Calculated properties

With DFT-LDA, we obtain for YSiO (space group R-3m) a cell volume per atom of 16.3 Å3/atom.

With HSE06 hybrid DFT, we obtain for Sr2AuSbO6 (space group C2/m) a cell volume per atom of 14.3 Å3/atom.

With DFT (PBEsol), we obtain for CoCrLi₂O₄ (space group C2/m, no. 12) (+1% uniaxial strain along [001]) a cell volume per atom of 8.2 Å3/atom.

With OFR2, we obtain for Al (space group Pm-3n) a cell volume per atom of 16.3 Å3/atom. When Al (Fm-3m) is measured, the volume is 16.41 Å³/atom (diffraction).

With DFT (PBEsol), we obtain for Cr3Si-type PtV₃ (at 6 GPa) a cell volume per atom of 13.1 Å3/atom. In the lab, PtV3 (Pm-3n) at ambient pressure shows a volume of 13.89 Å³/atom (diffraction).

Calculations on AlAsGaP (space group P3m1, no. 156) (-1.5% biaxial strain in the (0001) plane) with PBEsol+D3(BJ) yield a cell volume per atom of 20.7 Å3/atom.

With DFT (PBEsol), we obtain for O₈Ti₃V (space group Immm, no. 71) (-1.5% biaxial strain in the (100) plane) a cell volume per atom of 10.0 Å3/atom.

With DFT (PBEsol), we obtain for AuCoS₂ (space group C2/c, no. 15) a cell volume per atom of 16.0 Å3/atom.

With r2SCAN meta-GGA, we obtain for Au₃Fe₂Ge (space group P6₃/mmc, no. 194) a cell volume per atom of 17.0 Å3/atom.

Calculations on CH₅NSe₂ (space group Pc, no. 7) (at 4 GPa) with r²SCAN+D3(BJ) yield a cell volume per atom of 11.7 Å3/atom.

With DFT (PBEsol), we obtain for Br₄I₂K₂Te (space group C2/m, no. 12) (-3% biaxial strain in the (010) plane) a cell volume per atom of 35.1 Å3/atom.

With sX-LDA, we obtain for LiVRhTl (space group F-43m) a cell volume per atom of 14.6 Å3/atom.

Calculations on Hg₂KPSe₄ (space group I222, no. 23) with SevenNet-l3i5 (machine-learned potential) (remark: doubtful: it relaxed to a cell whose proportions differ from the given one's by over 8%) yield a cell volume per atom of 30.4 Å3/atom.

With r2SCAN meta-GGA, we obtain for N₃TiVZr (space group P3̄m1, no. 164) (P-3m1 order with 33% unlike pairs) a cell volume per atom of 10.1 Å3/atom.

Calculations on Bi₂In₉Sn (space group P4/mmm, no. 123) (-0.5% biaxial strain in the (001) plane) with r2SCAN meta-GGA yield a cell volume per atom of 27.6 Å3/atom.

With HSE06 hybrid DFT, we obtain for NbV₅ (space group Cmmm, no. 65) (-0.5% biaxial strain in the (001) plane) a cell volume per atom of 13.9 Å3/atom.

With Stillinger-Weber (force field), we obtain for CdHgTe₈Zn₆ (space group Cm, no. 8) a cell volume per atom of 29.7 Å3/atom.

Calculations on calcium iridate (space group P6₃22, no. 182) (+1.5% biaxial strain in the (0001) plane) with r²SCAN+SOC yield a cell volume per atom of 13.8 Å3/atom. Measurements on unstrained CaIrO3 (Cmcm) find a volume of 11.34 Å³/atom (298 K, diffraction).

With HSE06 hybrid DFT, we obtain for F₆NiSr₂ (space group P3̄m1, no. 164) a cell volume per atom of 12.8 Å3/atom.

With DFT-LDA, we obtain for C14H16Ag2N6O8 (space group P-1) a cell volume per atom of 9.3 Å3/atom. Measurements on C14H16Ag2N6O8 (P-1) find a volume of 10.18 Å³/atom (153 K, diffraction).

Calculations on In2AlNAs2 (space group P-3m1) with DFT (PBEsol) yield a cell volume per atom of 17.7 Å3/atom.

Calculations on Y2Ag (space group P-62m) with PET-OMAD-S (machine-learned potential) yield a cell volume per atom of 26.3 Å3/atom.

Calculations on Cd₃Pb₂S₃Se₂ (space group R3m, no. 160) with PET-OMat-S (machine-learned potential) yield a cell volume per atom of 31.4 Å3/atom.

Calculations on V3Mo2Cr4 (space group P-3m1) (at 10 GPa) with DFT (PBEsol) yield a cell volume per atom of 12.2 Å3/atom.